DFT results

HSE06 gives V3PbO8 in Cmmm a magnetic moment of 0.2 μB per atom. LDA (VWN) gives Fe3Ni2 in Fmmm (-0.5% biaxial strain in the (001) plane) a magnetic moment of 1.6 μB per atom. As measured, unstrained Fe0.6Ni0.4 (alloy, Fm-3m) has a saturation moment per atom of 1.78 μB (magnetisation). WC predicts that Dy2CF2 in P-3m1 has a magnetic moment of 2.0 μB per atom. r2SCAN predicts that FeRe2LuO8 in P2/c has a magnetic moment of 0.0 μB per atom.